First-principles data

Q: What does DFT-PBEsol give for tungsten digermanide (I4/mmm) (uniaxial strain ε = -0.75% along [001])?
A: The lattice constant a is 3.311 Å, the lattice constant c is 8.134 Å, the density is 12.26 g/cm³, the mean distance to the nearest neighbour is 2.666 Å, the shortest distance from W to its first shell of neighbours is 2.691 Å and the longest distance from W to its first shell of neighbours is 2.740 Å.
Experimentally, WGe2 (MoSi2 type, I4/mmm) has a = 3.32, c = 8.192 Å (Ge-rich limit of homogeneity range, quenched from 77 kbar synthesis, X-ray powder diffraction). Experimentally, unstrained WGe2 (MoSi2 type, I4/mmm) has a density of 12.1 g/cm³ (X-ray density, Ge-rich limit of homogeneity range, X-ray powder diffraction).

Task: estimate the DFT-PBE result for HfTiC (R3m).
Answer: lattice constant a 3.199 Å, lattice constant c 15.06 Å, density 8.898 g/cm³, mean distance to the nearest neighbour 2.175 Å, shortest distance from Hf to its first shell of neighbours 2.271 Å and longest distance from Hf to its first shell of neighbours 2.271 Å

Q: What does PBE+U give for Mg5Tb5Gd4Au4 (P4/mmm)?
A: The lattice constant a is 11.14 Å and the lattice constant c is 3.863 Å.

Task: estimate the PBE+D3(BJ) result for Hf2ZrS6 (P-3m1) (-0.75% uniaxial strain along [1-100]).
Answer: lattice constant a 3.597 Å, lattice constant c 17.27 Å, density 5.471 g/cm³, mean distance to the nearest neighbour 2.540 Å, shortest distance from S to its first shell of neighbours 2.536 Å and longest distance from S to its first shell of neighbours 2.553 Å

Task: estimate the DFT-r2SCAN result for LaHg2 (P6/mmm).
Answer: lattice constant a 5.016 Å, lattice constant c 3.674 Å, density 11.20 g/cm³, mean distance to the nearest neighbour 3.074 Å, shortest distance from La to its first shell of neighbours 3.430 Å and longest distance from La to its first shell of neighbours 3.674 Å
Measurements on it find a = 4.958, c = 3.64 Å (AlB2 type).

Q: What does DFT-PBE give for SnSiO4 (Pmmm) (at 5 GPa)?
A: The lattice constant a is 2.961 Å, the lattice constant b is 6.371 Å, the lattice constant c is 6.484 Å, the density is 5.723 g/cm³, the mean distance to the nearest neighbour is 1.881 Å and the shortest distance from Sn to its first shell of neighbours is 1.952 Å.

Task: estimate the DFT (LDA) result for HfZrO4 (Pmmn) (+0.5% uniaxial strain along [100]).
Answer: lattice constant a 3.562 Å, lattice constant b 3.535 Å, lattice constant c 10.19 Å, density 8.643 g/cm³, mean distance to the nearest neighbour 2.063 Å and shortest distance from Zr to its first shell of neighbours 2.066 Å

Q: What does DFT-PBEsol give for TiTaSiGe (Pmmm)?
A: The lattice constant a is 3.573 Å, the lattice constant b is 4.591 Å, the lattice constant c is 7.519 Å, the density is 8.874 g/cm³, the mean distance to the nearest neighbour is 2.578 Å and the shortest distance from Ta to its first shell of neighbours is 2.621 Å.

Task: estimate the DFT-PBEsol result for ScGaO3 (P63/mmc) (-1% biaxial strain in the (0001) plane).
Answer: lattice constant a 3.256 Å, lattice constant c 11.85 Å, density 4.964 g/cm³, mean distance to the nearest neighbour 1.964 Å, shortest distance from Ga to its first shell of neighbours 1.880 Å and longest distance from Ga to its first shell of neighbours 1.966 Å

Q: What does DFT-PBE give for Fe3Ni2 (P4/mmm)?
A: The lattice constant a is 2.500 Å, the lattice constant c is 18.25 Å, the density is 8.294 g/cm³, the mean distance to the nearest neighbour is 2.500 Å, the shortest distance from Ni to its first shell of neighbours is 2.500 Å and the longest distance from Ni to its first shell of neighbours is 2.522 Å.

Q: What does DFT-PBE give for Ti6AlSiC4 (P-6m2)?
A: The lattice constant a is 3.077 Å, the lattice constant c is 18.18 Å, the density is 4.347 g/cm³ and the mean distance to the nearest neighbour is 2.221 Å.
In the lab, Ti3Si0.5Al0.5C2 (alloy, P63/mmc) shows a density of 4.35 g/cm³ (polycrystal, 298 K).

Q: What does DFT-PBE give for iridium (under 1.5 GPa)?
A: The lattice constant a is 3.868 Å, the density is 22.06 g/cm³, the mean distance to the nearest neighbour is 2.735 Å, the shortest distance from Ir to its first shell of neighbours is 2.735 Å, the longest distance from Ir to its first shell of neighbours is 2.735 Å and the change in volume is -0.424 %.
In experiments on Ir (Fm-3m) at ambient pressure, a = 3.839 Å (293 K). In experiments on Ir (fcc, Fm-3m) at ambient pressure, the density is 22.42 g/cm³ (293 K).

Task: estimate the rev-vdW-DF2 result for CrSe2 (P-3m1) (+3% biaxial strain in the (0001) plane).
Answer: lattice constant a 3.591 Å, lattice constant c 5.503 Å, density 5.673 g/cm³, mean distance to the nearest neighbour 2.500 Å, shortest distance from Se to its first shell of neighbours 2.500 Å and longest distance from Se to its first shell of neighbours 2.500 Å
Experimentally, unstrained CrSe2 (octahedral coordination, P-3m1) has a = 3.399, c = 5.915 Å.

Task: estimate the DFT-PBE result for La3MnBr3 (Pm-3m) (magnetic moments reversed on every other (001) plane).
Answer: lattice constant a 6.103 Å, density 5.197 g/cm³ and mean distance to the nearest neighbour 3.051 Å

Task: estimate the DFT-PBEsol result for GeTaCSn (P3m1) (under 4 GPa).
Answer: lattice constant a 3.338 Å, lattice constant c 22.68 Å, density 8.750 g/cm³, mean distance to the nearest neighbour 2.273 Å, shortest distance from Ge to its first shell of neighbours 2.610 Å and longest distance from Ge to its first shell of neighbours 3.338 Å

Q: What does PBE+D3(BJ) give for TaMoS2Se2 (P3m1) (under 1.5 GPa)?
A: The lattice constant a is 3.274 Å, the lattice constant c is 12.13 Å, the density is 7.358 g/cm³, the mean distance to the nearest neighbour is 2.470 Å, the shortest distance from S to its first shell of neighbours is 2.413 Å and the longest distance from S to its first shell of neighbours is 2.442 Å.

Q: What does DFT-PBE give for a freestanding sheet of WMoO6 (+1.5% uniaxial strain along the shortest lattice vector)?
A: The lattice constant a is 3.771 Å, the lattice constant b is 3.835 Å, the mean distance to the nearest neighbour is 1.790 Å, the height between the outermost atoms is 6.393 Å, the shortest distance from O to its first shell of neighbours is 1.678 Å and the longest distance from O to its first shell of neighbours is 2.020 Å.

Task: estimate the DFT-r2SCAN result for BaSrHfSnO6 (Pmmm).
Answer: lattice constant a 4.134 Å, lattice constant b 5.811 Å, lattice constant c 5.825 Å, density 7.335 g/cm³, mean distance to the nearest neighbour 2.224 Å and shortest distance from O to its first shell of neighbours 2.049 Å

Task: estimate the DFT-PBE result for Rb2PbO3 (Cmc2_1) ((001) biaxial strain, ε = -1%).
Answer: lattice constant a 11.04 Å, lattice constant b 7.392 Å, lattice constant c 6.167 Å, density 5.622 g/cm³, mean distance to the nearest neighbour 2.360 Å and shortest distance from O to its first shell of neighbours 2.050 Å
When Rb2PbO3 (Cmc21) is measured, a = 10.84, b = 7.49, c = 6.01 Å (on the paper's own axes). When unstrained Rb2PbO3 (Pnma) is measured, the density is 5.69 g/cm³ (directly measured, not X-ray density).

Q: What does DFT-PBEsol give for 4H-silicon carbide (uniaxial strain ε = +0.8% along [1-100])?
A: The lattice constant a is 3.101 Å, the lattice constant c is 10.09 Å, the density is 3.187 g/cm³, the mean distance to the nearest neighbour is 1.891 Å, the shortest distance from C to its first shell of neighbours is 1.889 Å and the longest distance from C to its first shell of neighbours is 1.899 Å.
In experiments on unstrained SiC (4-layer polytype, P63mc), the density is 3.2 g/cm³ (ceramic, sintered, mixed 4H/6H, powder with 1.69 wt% O). In experiments on unstrained SiC (4H, P63mc), a = 3.08 Å (may contain about 1 at% Al, X-ray diffraction).

Q: What does DFT-PBEsol give for NaKMnF4 (I4mm)?
A: The lattice constant a is 4.166 Å, the lattice constant c is 12.50 Å, the density is 2.955 g/cm³ and the mean distance to the nearest neighbour is 2.157 Å.

Q: What does DFT-PBE give for Zr3TiO8 (Amm2)?
A: The lattice constant a is 3.582 Å, the lattice constant b is 7.120 Å, the lattice constant c is 10.59 Å, the density is 5.527 g/cm³, the mean distance to the nearest neighbour is 2.010 Å and the shortest distance from O to its first shell of neighbours is 1.934 Å.

Q: What does DFT-PBE give for lanarkite (Pb2SO5) (uniaxial strain ε = -2% along [010])?
A: The lattice constant a is 14.09 Å, the lattice constant b is 5.691 Å, the lattice constant c is 7.223 Å, the density is 6.641 g/cm³, the mean distance to the nearest neighbour is 1.809 Å and the shortest distance from Pb to its first shell of neighbours is 2.309 Å.
Experimentally, Pb2SO5 (C2/m) has a = 13.746, b = 5.696, c = 7.066 Å (on the paper's own axes). Experimentally, unstrained Pb2SO5 (C2/m) has a density of 6.92 g/cm³ (298 K).

Task: estimate the DFT-PBE result for CdAlGaS4 (P2) (+1% uniaxial strain along [100]).
Answer: lattice constant a 5.691 Å, lattice constant b 10.26 Å, lattice constant c 5.631 Å, density 3.409 g/cm³, mean distance to the nearest neighbour 2.327 Å and shortest distance from Cd to its first shell of neighbours 2.571 Å

Q: What does DFT-PBE give for ScTaB4 (Pmmm) (-1% biaxial strain in the (001) plane)?
A: The lattice constant a is 3.068 Å, the lattice constant b is 3.361 Å, the lattice constant c is 5.401 Å, the density is 8.024 g/cm³, the mean distance to the nearest neighbour is 2.000 Å and the shortest distance from B to its first shell of neighbours is 1.777 Å.

Q: What does DFT-PBEsol give for Fe3Co3Pd2Ni4 (Cm)?
A: The lattice constant a is 4.365 Å, the lattice constant b is 7.592 Å, the lattice constant c is 8.397 Å, the density is 9.616 g/cm³, the mean distance to the nearest neighbour is 2.479 Å and the β of the conventional cell is 100.6 °.

Task: estimate the DFT-PBEsol result for NbMoN2 (P-3m1) ((0001) biaxial strain, ε = +1.5%).
Answer: lattice constant a 2.973 Å, lattice constant c 10.79 Å, density 8.719 g/cm³, mean distance to the nearest neighbour 2.174 Å, shortest distance from Mo to its first shell of neighbours 2.158 Å and longest distance from Mo to its first shell of neighbours 2.173 Å

Task: estimate the DFT-r2SCAN result for KGaSe2 (I-42d) ((001) biaxial strain, ε = +1.6%).
Answer: lattice constant a 7.392 Å, lattice constant c 8.518 Å, density 3.807 g/cm³, mean distance to the nearest neighbour 2.649 Å, shortest distance from Ga to its first shell of neighbours 2.426 Å and longest distance from Ga to its first shell of neighbours 2.426 Å

Q: What does DFT-PBE give for Ce2Al2GeSi (Imm2)?
A: The lattice constant a is 4.222 Å, the lattice constant b is 4.241 Å, the lattice constant c is 14.73 Å, the density is 5.477 g/cm³, the mean distance to the nearest neighbour is 2.696 Å and the shortest distance from Al to its first shell of neighbours is 2.425 Å.

Task: estimate the DFT-PBEsol result for CsLuS2 (P6_3/mmc) ((0001) biaxial strain, ε = +1.5%).
Answer: lattice constant a 4.012 Å, lattice constant c 15.66 Å, density 5.657 g/cm³, mean distance to the nearest neighbour 2.887 Å, shortest distance from Cs to its first shell of neighbours 3.413 Å and longest distance from Cs to its first shell of neighbours 3.413 Å
As measured, unstrained CsLuS2 (P63/mmc) has a = 3.98 Å.

Task: estimate the DFT-r2SCAN result for Ag3CuIn8 (C222) ((001) biaxial strain, ε = -1.5%).
Answer: lattice constant a 5.451 Å, lattice constant b 9.539 Å, lattice constant c 9.795 Å, density 8.515 g/cm³, mean distance to the nearest neighbour 2.833 Å and shortest distance from In to its first shell of neighbours 2.870 Å

Q: What does DFT-r2SCAN give for W2CSi (R-3m) (under 1.5 GPa)?
A: The lattice constant a is 2.896 Å, the lattice constant c is 20.70 Å, the density is 13.51 g/cm³, the mean distance to the nearest neighbour is 2.277 Å, the shortest distance from Si to its first shell of neighbours is 2.701 Å and the longest distance from Si to its first shell of neighbours is 2.896 Å.